First-principles data

Task: estimate the mBJ result for In2GaAl3SbAs5 (Cm).
Answer: hole mass (harmonic mean over directions) 0.216 m_e

Q: What does HSE06@PBE give for the (110) surface of 3C-SiC (F-43m) (9.2 Å film, hydrogen-capped)?
A: The theoretical band gap is 3.0 eV.
Experimentally, bulk SiC (3C, F-43m) has a band gap of 2.3 eV (indirect).

Task: estimate the PBEsol result for a (100) slab of V3B2 (No. 127) (8.5 Å thick).
Answer: work function 4.2 eV

Q: What does r²SCAN give for the (010) surface of Sc4AlN5 (Immm) (6.6 Å film)?
A: The electron affinity is 2.9 eV.

Q: What does rev-vdW-DF2 give for bismuth at the germanium position (Bi_Ge) (site 2 of 2) in ScGe2SbTe5 (No. 156) (1 of 8 replaced) (remark: doubtful)?
A: The lattice constant c is 17.12 Å.

Task: estimate the r²SCAN result for Sn substituting for As in Al4P2AsSb (Pm) (1 in 4).
Answer: substitution energy 2.4 eV

Task: estimate the PBEsol result for Mg3ZnO4 (No. 221).
Answer: highest zone-centre vibration of the computed cell 516.6 cm⁻¹ and energy of mixing from MgO and ZnO in the Fm-3m structure -6.066 meV/atom

Q: What does rSCAN give for NaLiNb2O6 (No. 146) (remark: doubtful: it includes the strain energy of another functional's geometry)?
A: The energy of mixing from LiNbO3 and NaNbO3 in the R3c structure is 16.05 meV/atom.

Task: estimate the LDA result for Ga3AlSb4 (No. 38).
Answer: volume 28 Å³/atom

Q: What does LDA give for rock-salt hafnium nitride (No. 225)?
A: The Poisson's ratio (Hill average) is 0.255, the longitudinal speed of sound in a polycrystal is 6.202 km/s, the transverse speed of sound in a polycrystal is 3.557 km/s and the elastic Debye temperature is 527.1 K.
In experiments on HfN (Fm-3m), the Poisson's ratio is 0.28 (sound velocity) and the Debye temperature is 421 K (B1, calorimetric, computed per mole of metal atoms only, low-temperature specific heat).

Q: What does LAK give for palladium at the platinum position (Pd_Pt) (site 2 of 4) in Pt4NiSi5 (No. 156) (1 of 12 replaced)?
A: The density of states within about 0.4 eV of the Fermi level is 0.342 states/eV per atom.

Q: What does PBEsol give for a (111) slab of NaTl-type LiCd (3.9 Å thick)?
A: The density of states within about 0.2 eV of the Fermi level is 0.527 states/eV per atom.